Computed values

orthorhombic Fe5 Ge1 (space group Cmmm)
functional: r²SCAN+rVV10
magnetic moment per atom: 2.18 μB per atom

orthorhombic Cu1 O3 Si1 (space group Pmma)
functional: rVV10
remark: not the ground state
volume: 11.8 Å^3/atom
expt.: Cu1 O3 Si1 (R-3): volume = 15.50 Å³/atom (diffraction)

Hf4ZnInN2 (space group P-6m2)
functional: SevenNet-0 (machine-learned potential)
lowest zone-center optical phonon frequency (negative if imaginary): 36.58 cm⁻¹

rhombohedral O6 Pb3 Sn1 (space group R-3)
functional: DFT (r2SCAN)
reciprocal of the direction-averaged inverse hole effective mass: 1.359 m_0

monoclinic Co4 Lu1 Y3 (space group Cm)
functional: DFT (r2SCAN)
heat of formation: -0.05 eV per atom

tetragonal As1 Cd4 I2 Sb1 (space group I-4)
functional: hybrid DFT (HSE06)
calculated band-gap energy: 1.40 eV

HfZrLiZn (space group P4mm)
functional: PET-OMat-S (machine-learned potential)
Hill shear modulus: 26.41 GPa
VRH Young's modulus: 71.21 GPa
elastic stiffness coefficient c11: 89.40 GPa
elastic stiffness coefficient c12: 72.67 GPa
elastic stiffness coefficient c13: 72.34 GPa
elastic stiffness coefficient c33: 88.94 GPa

monoclinic Ca1 Pd3 Si6 Sr2 (space group C2/m), constrained to the Sr2CaNi3Si6 lattice
functional: DFT (r2SCAN)
lowest zone-center optical phonon frequency (negative if imaginary): 36.84 cm⁻¹